Computed values

BiP9 (P21, no. 4) / hybrid DFT (HSE06) / calculated E_g^dir: 2.26 eV / calculated band gap with SOC: 2.03 eV / theoretical density: 2.93 g cm⁻³
F7GaNi (Pmma, no. 51) / r²SCAN+rVV10 / calculated E_g^dir: 0.64 eV
N6Pb2Sr7Ta2 (C2, no. 5) / r²SCANh / calculated band gap: 0.86 eV
ordered Na0.5Li0.5ScHf2S6 (Cm, no. 8) / hybrid DFT (HSE06) / calculated band gap: 2.25 eV
Ni2Th7O12 (Cmmm) / DFT (r2SCAN) / theoretical density: 9.96 g cm⁻³ / energy relative to competing phases: 73 meV/atom / energy of cohesion: 7.63 eV per atom / total DOS at the Fermi energy: 0.14 per eV per atom
Au2C6Si2Ti9 (R-3m, no. 166) / DFT (r2SCAN) / calculated band gap: 0.00 eV
CaHf2N3 (Immm) / DFT (r2SCAN) / B_0: 161 GPa
B4Co4Zr (P42/n, no. 86) / DFT (r2SCAN) / maximum local magnetic moment: 0.70 μ_B / saturation magnetisation μ_0M_s: 0.00 T / abs((N_↑ − N_↓)/(N_↑ + N_↓)) at E_F: 0.00 % / energy gain of the FM state over the most stable alternative spin configuration: -26 meV per magnetic atom
Bi12IO28RhTa2 (P1, no. 1) / hybrid DFT (HSE06) / net magnetization: 0.00 μB per atom
AlBeC2Sc (P3m1, no. 156), neutral v(Be) defect, Be-rich / DFT (r2SCAN) / formation enthalpy: 1.93 eV
gallium vanadate (GaVO4) (I-4, no. 82), (100)-oriented surface, sites: 1 / RPA, on RPBE's structures (remark: relaxed again to a volume 10% larger than its try's) / E_ads^RPA(H2O): -1.06 eV / E_ads^RPA(NH3): -1.59 eV / RPA adsorption energy difference (H2O minus NH3): 0.53 eV
Nb8Si11As5 (Pmm2) / DFT (r2SCAN) / net magnetization: 0.00 μB per atom
Cu16Hg8PbSi7Te32 (P-42m, no. 111) / HSEsol / theoretical density: 6.65 g cm⁻³ / energy relative to competing phases: 9 meV/atom
HfSe3 (Pbcn) / rev-vdW-DF2 / theoretical density: 7.13 g cm⁻³ / energy relative to competing phases: 12 meV/atom
LaS4Y (P21, no. 4) / rev-vdW-DF2 / net magnetization: 0.00 μB per atom
wurtzite lithium fluoride / DFT (r2SCAN) / volume per atom: 9.8 A^3/atom; vs lab value: LiF (Fm-3m): volume 8.17 Å³/atom (diffraction)